Calculated properties

When NiZnInSb (space group P3m1) is calculated with GGA-PBE, the electronic density of states near the Fermi level (within about 0.2 eV) is 0.395 states/eV per atom and the mean Fermi velocity ⟨v_F⟩ is 7.698 10⁵ m/s.
When a nanosheet of rhombohedral Sn2BiNbO6 (space group R3) (2 layers) is calculated with rev-vdW-DF2, the electron effective mass m* is 1.52 m₀.
We ran GGA-PBEsol on a thin film exposing the (110) face of gallium monophosphide (GaP) (about 10 Å thick, with As for the outermost P) and found that its electron affinity (EA) is 4.29 eV.
When a sheet of Ga2TeSe (space group R3m) (2 layers) is calculated with PBE+D3(BJ), the energy of cleavage is 0.33 J m⁻².
When the (11-20) surface of SnSi3C4 (space group P3m1) (8.0 Å film) is calculated with PBE+D3(BJ), the IP is 5.02 eV.
We ran PBE+D3(BJ) on α-cristobalite silicon(IV) oxide (space group P41212) and found that its calculated min. direct gap is 5.544 eV. Experiment gives SiO2 (P42/mnm) an optical gap of 8.75 eV (single crystal, 290 K, optical absorption threshold).
We ran GGA-PBE on Al3AsSb2 (space group P3m1) (remark: doubtful: it includes the strain energy of another functional's geometry) and found that its enthalpy of formation is -0.25 eV atom⁻¹.
When orthorhombic SnGe (space group Iba2) is calculated with rSCAN (remark: doubtful: it includes the strain energy of another functional's geometry), the ΔE_mix vs. Ia-3 Sn and Ia-3 Ge is 26.90 meV per atom.